{"compound": "wurtzite InN", "space_group": "P6₃mc", "observed": "volume = 15.39 Å³/atom (diffraction)", "method": "PBEsol+D3", "volume per atom [Å³/atom]": 15.6}
{"compound": "Pt3Si2", "space_group": "P-3m1", "method": "GGA-PBEsol", "volume per atom [Å³/atom]": 15.7}
{"compound": "LaScIn₄", "space_group": "P6/mmm", "method": "SevenNet-0 (machine-learned potential)", "volume per atom [Å³/atom]": 25.7}
{"compound": "PtPdSi", "space_group": "P4/nmm", "method": "HSE06", "volume per atom [Å³/atom]": 14.4}
{"compound": "GeO₂", "space_group": "Ama2", "observed": "GeO2 (P42/mnm): volume = 9.26 Å³/atom (diffraction)", "method": "PET-OMAD-S (machine-learned potential)", "volume per atom [Å³/atom]": 16.4}
{"compound": "CaMg₂CdO₄", "space_group": "Cmmm", "system": "(001) plane strained biaxially by +3%", "method": "GGA-PBEsol", "volume per atom [Å³/atom]": 12.1}
{"compound": "AlSiO₃", "space_group": "P3̄1m", "method": "r²SCAN+D3(BJ)-ATM", "volume per atom [Å³/atom]": 11.2}
{"compound": "CuAl₇", "space_group": "Cmmm", "method": "HISS", "volume per atom [Å³/atom]": 15.6}
{"compound": "ordered Sr₀.₅Ca₀.₅Hg₂", "space_group": "Cm", "method": "GGA-PBEsol", "volume per atom [Å³/atom]": 25.8}
{"compound": "LiVO3", "space_group": "Cm", "method": "r²SCAN", "volume per atom [Å³/atom]": 15.2}
{"compound": "Ga₆AsSb₅", "space_group": "Pmm2", "method": "GGA-PBEsol", "volume per atom [Å³/atom]": 27.5}
{"compound": "Zr₂V₂CN", "space_group": "P2/m", "method": "r²SCAN+D3(BJ)", "volume per atom [Å³/atom]": 13.4}